VO2 (space group Pmc21); PBE (remark: not the ground state; doubtful: the cell's symmetry or starting geometry may have kept it from a lower structure); lattice parameter a: 3.000 angstrom; cell length b: 4.720 angstrom; c lattice constant: 9.321 angstrom; ρ: 4.173 g cm⁻³; mean NN distance: 1.832 angstrom; minimum first-shell distance around O: 1.787 angstrom; vs expt.: VO2 (P21/c): density 4.65 g/cm³ (specific gravity)
Ni5Ba4P5 (space group Cmcm, #63); PBE; lattice parameter a: 3.988 angstrom; cell length b: 30.77 angstrom; c lattice constant: 9.174 angstrom
Al2NiCo (space group Pm, #6), +0.8% isotropic strain within the (001) plane; PBEsol; lattice parameter a: 4.345 angstrom; cell length b: 2.788 angstrom; c lattice constant: 8.060 angstrom; ρ: 5.857 g cm⁻³; mean NN distance: 2.420 angstrom; minimum first-shell distance around Co: 2.354 angstrom
Zr2HfN3 (space group I4/mmm, #139); PBE; lattice parameter a: 3.235 angstrom; c lattice constant: 13.74 angstrom; ρ: 9.308 g cm⁻³; mean NN distance: 2.260 angstrom
PbSi3C3Sn (space group P3m1), +0.8% biaxial strain in the (0001) plane; r2SCAN+rVV10; lattice parameter a: 3.146 angstrom; c lattice constant: 14.29 angstrom; ρ: 6.050 g cm⁻³; mean NN distance: 2.059 angstrom; minimum first-shell distance around C: 1.903 angstrom; maximum distance from C to its first-shell neighbors: 1.912 angstrom
InSc4N5 (space group C2/m, #12), uniaxial [100] strain of +1%; PBEsol; lattice parameter a: 10.64 angstrom; cell length b: 3.188 angstrom; c lattice constant: 7.795 angstrom; ρ: 5.272 g cm⁻³; mean NN distance: 2.211 angstrom; minimum first-shell distance around Sc: 2.189 angstrom
Ni3Pt2Fe4Mn (space group Pm, #6), uniaxial [010] strain of -0.5%; PBE; lattice parameter a: 6.361 angstrom; cell length b: 2.653 angstrom; c lattice constant: 7.739 angstrom; ρ: 11.12 g cm⁻³; mean NN distance: 2.527 angstrom; minimum first-shell distance around Ni: 2.518 angstrom
baddeleyite-type TaNO; r2SCAN; lattice parameter a: 4.979 angstrom; cell length b: 5.043 angstrom; c lattice constant: 5.195 angstrom; ρ: 10.89 g cm⁻³; mean NN distance: 2.026 angstrom; interaxial angle β in the conventional cell: 99.58 °; vs expt.: a = 4.968, b = 5.037, c = 5.185 Å (powder, on the paper's own axes)
NiSrOTe (space group Cmcm, #63), under an applied pressure of 4 GPa; PBEsol; lattice parameter a: 4.324 angstrom; cell length b: 18.53 angstrom; c lattice constant: 3.836 angstrom; ρ: 6.268 g cm⁻³; mean NN distance: 2.196 angstrom; minimum first-shell distance around Sr: 2.507 angstrom
Ru3MoZr2Si3 (space group Amm2, #38); r2SCAN; lattice parameter a: 3.721 angstrom; cell length b: 10.98 angstrom; c lattice constant: 6.697 angstrom; ρ: 8.082 g cm⁻³; mean NN distance: 2.528 angstrom; minimum first-shell distance around Si: 2.392 angstrom
orthorhombic perovskite AlScO3, uniaxial [001] strain of +3%; PBEsol; lattice parameter a: 5.195 angstrom; cell length b: 7.143 angstrom; c lattice constant: 5.073 angstrom; ρ: 4.232 g cm⁻³; mean NN distance: 1.943 angstrom; minimum first-shell distance around Al: 1.903 angstrom; vs expt.: AlScO3 (Pnma): a = 5.232, b = 7.205, c = 4.937 Å (283 K, diffraction, on the paper's own axes); unstrained AlScO3 (perovskite, Pnma): density 4.28 g/cm³
Cu10HfSr (space group P6/mmm, #191); PBEsol; lattice parameter a: 4.933 angstrom; c lattice constant: 8.056 angstrom; ρ: 8.819 g cm⁻³; mean NN distance: 2.514 angstrom; minimum first-shell distance around Hf: 2.848 angstrom; maximum distance from Hf to its first-shell neighbors: 3.159 angstrom
Pt2Si (space group I4/mmm, #139), uniaxial [001] strain of +0.5%; PBE; lattice parameter a: 3.962 angstrom; c lattice constant: 6.048 angstrom; ρ: 14.63 g cm⁻³; mean NN distance: 2.492 angstrom; minimum first-shell distance around Si: 2.492 angstrom; maximum distance from Si to its first-shell neighbors: 2.492 angstrom; vs expt.: unstrained Pt2Si (I4/mmm): density 16.268 g/cm³ (X-ray); unstrained Pt2Si (α, ZrH2 type, I4/mmm): a = 3.933, c = 5.91 Å (at 34 at.% Si)
monoclinic Bi2O3, -1.5% isotropic strain within the (010) plane; r2SCAN; lattice parameter a: 5.792 angstrom; cell length b: 8.321 angstrom; c lattice constant: 7.385 angstrom; ρ: 9.430 g cm⁻³; mean NN distance: 2.162 angstrom; minimum first-shell distance around O: 2.132 angstrom; vs expt.: Bi2O3 (monoclinic alpha, P21/c): a = 5.849, b = 8.166, c = 7.51 Å (P21/c setting, on the paper's own axes); unstrained Bi2O3 (α, P21/c): density 9.4 g/cm³ (X-ray density)
CdCl2 (space group R-3m); PBE+D3(BJ); lattice parameter a: 3.858 angstrom; c lattice constant: 17.47 angstrom; ρ: 4.057 g cm⁻³; mean NN distance: 2.655 angstrom; minimum first-shell distance around Cl: 2.655 angstrom; maximum distance from Cl to its first-shell neighbors: 2.655 angstrom; vs expt.: a = 3.854 Å (CdCl2 type), density 4.047 g/cm³ (C19)
PbCdPt (space group F-43m, #216); PBE; lattice parameter a: 6.631 angstrom; ρ: 11.72 g cm⁻³; mean NN distance: 2.871 angstrom
ZnCr4SiC2 (space group P-6m2, #187), +1.6% isotropic strain within the (0001) plane; PBEsol; lattice parameter a: 2.868 angstrom; c lattice constant: 12.03 angstrom; ρ: 6.309 g cm⁻³; mean NN distance: 2.104 angstrom; minimum first-shell distance around C: 1.930 angstrom; maximum distance from C to its first-shell neighbors: 1.985 angstrom
Sr2CuWO6 (space group Fm-3m); r2SCAN; lattice parameter a: 7.928 angstrom; ρ: 6.912 g cm⁻³; mean NN distance: 2.108 angstrom
H2HgSnO4 (space group Pmc2_1, #26), -1% isotropic strain within the (001) plane; r2SCAN; lattice parameter a: 3.239 angstrom; cell length b: 4.866 angstrom; c lattice constant: 11.14 angstrom; ρ: 7.287 g cm⁻³; mean NN distance: 1.435 angstrom; minimum first-shell distance around Hg: 2.269 angstrom
SbNb2AsO10 (space group Pm), +2.4% biaxial strain in the (001) plane; r2SCAN; lattice parameter a: 3.946 angstrom; cell length b: 3.818 angstrom; c lattice constant: 12.50 angstrom; ρ: 4.785 g cm⁻³; mean NN distance: 1.878 angstrom; minimum first-shell distance around As: 1.714 angstrom
CoAgCaAs2 (space group I-4m2, #119), -1.5% isotropic strain within the (110) plane; PBEsol (remark: not the ground state); lattice parameter a: 4.152 angstrom; c lattice constant: 10.42 angstrom; ρ: 6.597 g cm⁻³; mean NN distance: 2.608 angstrom; minimum first-shell distance around As: 2.473 angstrom; maximum distance from As to its first-shell neighbors: 2.523 angstrom
Cd4CuAs3 (space group P-6m2, #187), under an applied pressure of 6 GPa; PBEsol; lattice parameter a: 4.656 angstrom; c lattice constant: 8.269 angstrom; ρ: 7.895 g cm⁻³; mean NN distance: 2.701 angstrom; minimum first-shell distance around Cd: 2.636 angstrom; maximum distance from Cd to its first-shell neighbors: 3.077 angstrom
NiIrSr4O8 (space group Cmmm, #65); PBE+U; lattice parameter a: 5.592 angstrom; cell length b: 12.72 angstrom; c lattice constant: 5.595 angstrom
YCl3 (space group R-3, #148), under an applied pressure of 1 GPa; r2SCAN+D3(BJ); lattice parameter a: 6.723 angstrom; c lattice constant: 17.18 angstrom; ρ: 2.892 g cm⁻³; mean NN distance: 2.626 angstrom; mean distance between the yttrium site and the 3 closest atoms: 2.626 angstrom; vs expt.: YCl3 (C2/m) at ambient pressure: density 2.67 g/cm³